Task: estimate the HSE06 result for the MnFe2PdNi2 (110) surface (P4/mmm) (3.7 Å film) (remark: doubtful).
Answer: degree of spin polarisation around E_F -26.87 %

Task: estimate the r²SCAN result for Cd substituting for Y in SrYCuS3 (Cmcm) (1 in 6).
Answer: calculated widest band gap in the vicinity of the Fermi level 1.739 eV and calculated energy of the lowest unoccupied state relative to the highest occupied state 0.000 eV

Task: estimate the HSE06 result for Zr2NiAsP (P63/mmc).
Answer: DOS near E_F (about ±0.4 eV) 0.191 states/eV per atom

Task: estimate the HSE06 result for a vanadium dopant on a W site in WMoSe2Te2 (P-3m1) (1 in 6) (remark: doubtful: it includes the strain energy of another functional's geometry).
Answer: ΔE_sub -0.39 eV

Task: estimate the WC result for the SrPt2In2 (010) surface (C2/m) (8.8 Å film).
Answer: work function Φ 3.80 eV

Task: estimate the HSE06 result for Mo substituting for V in Nb2VAu2 (I4/mmm) (1 in 5).
Answer: ΔE_sub -0.19 eV

Q: What does HSE06 give for Ni substituting for Si in ScZr4TiSi4 (P4/m) (1 in 16)?
A: The ΔE_sub is 1.82 eV.

Task: estimate the PBEsol result for ScS (P63/mmc).
Answer: DOS near E_F (about ±0.4 eV) 0.391 states/eV per atom

Task: estimate the r²SCAN result for the neutral v_N defect in TiNbWN3 (P-6) (36-atom cell).
Answer: mean radial displacement of the defect's first coordination shell (positive outward) 0.015 Å and max. displacement of host atoms 0.041 Å

Q: What does HISS give for the BaCu2HfSe4 (001) surface (I222) (12.7 Å film)?
A: The calculated electronic band gap is 3.03 eV.

Q: What does HSE06 give for the Sb_P defect in LiAuP2 (C2/m) (5% Sb)?
A: The lattice constant a is 9.299 Å, the b is 3.294 Å, the c-axis lattice parameter is 5.734 Å, the average bond length at the dopant site (6 nearest neighbors) is 2.708 Å and the relative variation of the volume per atom is 1.775 %.

Q: What does r²SCAN give for BaSrH2Br4 (Pm)?
A: The density is 3.985 g/cc, the mean NN distance is 2.478 Å, the lattice constant a is 5.989 Å, the b is 4.862 Å, the c-axis lattice parameter is 8.243 Å and the conventional unit cell angle β is 108.4 deg.

Task: estimate the HSE06 result for a neutral Si-on-Ge antisite (site 6 of 8) in SnSiGe2 (P1) (32-atom cell).
Answer: calculated widest band gap in the vicinity of the Fermi level 0.662 eV and calculated energy of the lowest unoccupied state relative to the highest occupied state 0.662 eV

Q: What does LDA give for the (11-20) surface of CdZn3Se2Te2 (P3m1) (10.5 Å film)?
A: The ionization energy is 5.41 eV.

Q: What does mBEEF give for the Zr2Ag3 (100) surface (P4/nmm) (3.5 Å film)?
A: The DOS near E_F (about ±0.2 eV) is 0.902 states/eV per atom.

Task: estimate the r²SCAN result for Li3AgHg2Si2Se8 (P1) (remark: doubtful: it includes the strain energy of another functional's geometry).
Answer: ΔE_mix vs. Pmn21 Li2HgSiSe4 and Pmn21 Ag2HgSiSe4 0.001 meV per atom

Q: What does HSE06 give for the neutral F_i defect in cubic BaZrO3 (Pm-3m) (40-atom cell)?
A: The calculated widest band gap in the vicinity of the Fermi level is 2.214 eV, the calculated energy of the lowest unoccupied state relative to the highest occupied state is 2.163 eV, the total magnetization of the cell is 1 Bohr magnetons and the largest atomic spin magnetic moment is 0.670 Bohr magnetons.
As measured, undoped BaZrO3 (Pm-3m) has a band gap of 4.97 eV (powder, 295 K, diffuse reflectance).

Q: What does MACE-MPA-0 (machine-learned potential) give for the neutral v_Co defect in Ir2CoPt (R3m) (36-atom cell, from the pure elements)?
A: The E_f is 1.57 eV.

Task: estimate the r²SCAN result for K3RbCl8F4 (I4/mmm).
Answer: ΔH_f -1.54 eV per atom

Q: What does LDA give for the neutral v_P defect (site 3 of 4) in InAl2BP4 (Cm) (32-atom cell) (remark: doubtful)?
A: The total magnetization of the cell is 0.001 Bohr magnetons and the largest atomic spin magnetic moment is 0.000 Bohr magnetons.

Task: estimate the EAM (force field) result for CoCu2 (P-6m2).
Answer: incompressibility 139 GPa

Q: What does r²SCAN give for the PdZn5 (10-10) surface (P-62m) (16.3 Å film)?
A: The DOS near E_F (about ±0.2 eV) is 0.197 states/eV per atom.

Task: estimate the r2SCAN+SOC result for the neutral Va_Ir defect (site 1 of 2) in VMoIr6 (P-6m2) (24-atom cell).
Answer: DOS near E_F (about ±0.4 eV) 0.550 states/eV per atom

Task: estimate the PBEsol+DMFT result for Nb substituting for Ta (next to 5 Se and 1 Te) in Ta2W2Se7Te (Pm) (1 in 4).
Answer: largest paramagnetic-state d-shell local moment at long times 0.194 Bohr magnetons and max. instantaneous d moment 1.709 Bohr magnetons